DFT results

Within PBEsol, HoCo₃B₂ (P6/mmm) (uniaxially strained by +3% along [112̄0]) is found to have a cell length c of 2.915 Å, a density of 9.530 g/cc, an avg. NN distance r_NN of 2.182 Å, a shortest B–X distance (X in the first shell) of 2.042 Å, a maximum distance from B to its first-shell neighbors of 2.059 Å and a strain averaged over the two transverse directions of -0.823 %. Experiment gives unstrained HoCo3B2 (P6/mmm) c = 3.026 Å (298 K). CdCN₂ (R3̄m) (uniaxially strained by -0.75% along [112̄0]) was studied in r²SCAN, where its cell length c equals 14.57 Å, its density equals 4.805 g/cc, its avg. NN distance r_NN equals 1.512 Å, its shortest C–X distance (X in the first shell) equals 1.228 Å, its maximum distance from C to its first-shell neighbors equals 1.228 Å and its strain averaged over the two transverse directions equals 0.214 %. Experiment gives unstrained CdCN2 (R-3m) a = 3.532, c = 14.555 Å (diffraction).